First-principles data

r²SCAN+rVV10 run on Tl6Si2O7 (P-3) finished: formation energy = -1.7 eV atom⁻¹
r2SCAN meta-GGA run on intermetallic CeNiZn (P-62m, hexagonal) finished: formation energy = -0.4 eV atom⁻¹
rev-vdW-DF2 run on As2Te2Se (R-3m, rhombohedral) finished: formation energy = -0.1 eV atom⁻¹
r2SCAN meta-GGA run on calcium bismuth manganese oxide Ca2BiMnO6 (Cmc21, orthorhombic) finished: formation energy = -2.3 eV atom⁻¹
r²SCAN+rVV10 run on Ba2OTe (P4/nmm) finished: formation energy = -2.5 eV atom⁻¹
r²SCAN+D4 run on LaSbS3 (P21/c, monoclinic) finished: formation energy = -1.4 eV atom⁻¹
r²SCAN+rVV10 run on PbMgCdO4 (Imma) finished: formation energy = -1.7 eV atom⁻¹
r2SCAN meta-GGA run on intermetallic LaY2Ga4 (Immm, orthorhombic) finished: formation energy = -0.8 eV atom⁻¹
HSE06 hybrid DFT run on lithium barium strontium hydride Li2BaSrH6 (Fm-3m, cubic) finished: formation energy = -0.6 eV atom⁻¹
r2SCAN meta-GGA run on Ba4Y2Cu6NiO15 (Cmmm, orthorhombic) finished: formation energy = -2.0 eV atom⁻¹
r2SCAN meta-GGA run on DyNi2B2C (dysprosium nickel borocarbide) (I4/mmm, tetragonal) finished: formation energy = -0.6 eV atom⁻¹
r2SCAN meta-GGA run on Ta4C2N (R-3m, rhombohedral) finished: formation energy = -0.8 eV atom⁻¹
r2SCAN meta-GGA run on NdPdZn (P-62m) finished: formation energy = -0.7 eV atom⁻¹
r2SCAN meta-GGA run on V2Sb (Pmmn), no spin finished: formation energy = -0.1 eV atom⁻¹
r2SCAN meta-GGA run on cobalt palladium antimonide CoPdSb2 (P-3m1, trigonal) finished: formation energy = -0.2 eV atom⁻¹
r2SCAN meta-GGA run on Magnéli phase V5O9 finished: formation energy = -2.7 eV atom⁻¹ [lab value: formation enthalpy = -3393 kJ/mol, or -2.512 eV/atom (powder, 298.15 K, combustion calorimetry)]